Simulation summary

Crystal, Symmetry, System, Functional, Remark, Result, measured
Cd2 Se1 Te3 Zn2, P3m1, -, PET-OMat-S (machine-learned potential), -, formation energy from the elements -0.5 eV/atom, -
GeZr3O8, I-42m, on the lattice of HfZr3O8, HSE06 hybrid DFT, -, calculated band gap Eg 5.6 eV, -
BaBSe3, P1, -, r2SCAN meta-GGA, -, ε(0) 10, -
famatinite-type Cu3AsSe4, -, -, DFT (PBEsol), -, formation energy from the elements -0.1 eV/atom, "formation enthalpy -157.2 kJ/mol (298 K, EMF)"
SrIrGe2, R-3m, -, HSE12s, -, elastic stiffness c13 48.30 GPa; elastic stiffness c33 93.19 GPa; elastic stiffness c44 44.12 GPa; Poisson's ratio (Voigt–Reuss–Hill average) 0.330; vL (polycrystal) 3.966 km/s; transverse acoustic velocity vT in polycrystalline form 1.998 km/s, -
PdSn2, Fm-3m, -, DFT (PBEsol), -, formation energy from the elements -0.4 eV/atom, "PdSn2 (I41/acd): formation enthalpy -150 kJ/mol, or -0.518 eV per atom (at 300 K, by direct drop calorimetry)"
WTi3Si2Ge2, Pmmm, -, DFT-LDA, -, density of states within about 0.2 eV of the Fermi energy 0.590 states/eV per atom, -
Br3 Cl1 I4 Se4, P1, -, rVV10, doubtful, directional harmonic mean hole mass ⟨1/mh*⟩⁻¹ 0.798 m0, -
thortveitite-type cobalt pyroarsenate, -, P = 10 GPa, HISS, without LO-TO splitting, highest phonon wavenumber at q = 0 (without LO–TO splitting) 1130 cm^-1, -
Sc2ZnGeN4, I-4, +0.8% biaxial strain in the (110) plane, MACE-MPA-0 (machine-learned potential), -, E_strain 1.004 meV atom⁻¹; mean in-plane stress σ∥ (positive = tensile) 1.533 GPa, -
GaAlSe2, P-6m2, -, vdW-DF2, -, bulk modulus B 25 GPa, -
N1 Ni1 Si1 Y1, P4/nmm, -, DFT (PBEsol), -, formation energy from the elements -1.3 eV/atom, -
Ca1 Co2 Zr1, P4/mmm, -, HLE17, -, degree of spin polarisation around EF -1.21 %; maximum site-projected spin moment 1.288 μ_B, -
Al1 Pd1 Te4, C2/m, "ε_biax = -2.4% in the (001) plane, all other strains zero", r2SCAN meta-GGA, -, lowest q = 0 optical phonon frequency ν_opt (minus sign if imaginary) 66.88 cm^-1, -
NaLiH4O2BrI, Pm, -, CHGNet 0.3.0 (machine-learned potential), -, V/N 16 Å³/atom, -
Co1 Cu8 Ni1, P2/m, -, r2SCAN meta-GGA, -, density 9.204 g/cm³; average nearest-neighbor distance 2.505 angstrom; length of lattice vector a 4.343 angstrom; b lattice parameter 2.507 angstrom; cell parameter along the c axis 10.47 angstrom; conventional unit-cell parameter β 97.88 deg, -
Br2 Cd2 Cl4 Cs1 K1, I4/mmm, -, r2SCAN+D4, -, me* 0.24 m0, -
W4Rh, I4/m, -, DFT (PBEsol), -, V/N 15 Å³/atom, -
C2 Hf1 Nb2, C2/m, -, HSE06 hybrid DFT, -, density of states within about 0.4 eV of the Fermi energy 0.249 states/eV per atom, -
Al1 As1 Ga1 Sb1, R3m, -, DFT (PBEsol), -, formation energy from the elements -0.2 eV/atom, -
YScNi2Al4, Amm2, -, DFT (PBEsol), -, V/N 16 Å³/atom, -
Cl4 F2 Ge1 Rb2, I4/mmm, -, HSE06 hybrid DFT, -, calculated band gap Eg 4.6 eV, -
BaSrAg2Se3, Cm, -, HISS+SOC, doubtful: it includes the strain energy of another functional's geometry, excess enthalpy over a mechanical mixture of C2/m Ba2Ag2Se3 and C2/m Sr2Ag2Se3 8.064 meV atom⁻¹, -
MgZn3Te4, P-43m, -3% biaxial strain in the (110) plane, r2SCAN meta-GGA, without LO-TO splitting, highest phonon wavenumber at q = 0 (without LO–TO splitting) 282 cm^-1, -
Ag2 C4 K1 N4 Na1, P2/m, P = 6 GPa, PET-OMat-S (machine-learned potential), -, V/N 16 Å³/atom, -
Hf3 O8 Zr1, P2/m, -, PET-OMat-S (machine-learned potential), -, bulk modulus B 207 GPa, -
Sb2S2Se, R-3m, at 2 GPa, HSE06+D3, -, V/N 24 Å³/atom, -
Fe3Pt2Ni, P4/mmm, -, PET-OMat-S (machine-learned potential), -, V/N 13 Å³/atom, -
In4 O9 Sr3, R3, -, r2SCAN meta-GGA, -, formation energy from the elements -2.3 eV/atom, -
WPt5, P-62m, at 6 GPa, OFR2, -, calculated band gap Eg 0.0 eV, -
C1 N3 V4, Pmm2, -, DFT (PBEsol), -, V/N 8 Å³/atom, -
Mo3 V1, Fm-3m, -, PET-OMat-S (machine-learned potential), -, Hill shear modulus 92.31 GPa; polycrystalline Young's modulus (Hill) 245.1 GPa; elastic stiffness c11 407.4 GPa; elastic stiffness c12 151.3 GPa; elastic stiffness c44 73.99 GPa; Poisson's ratio (Voigt–Reuss–Hill average) 0.327, -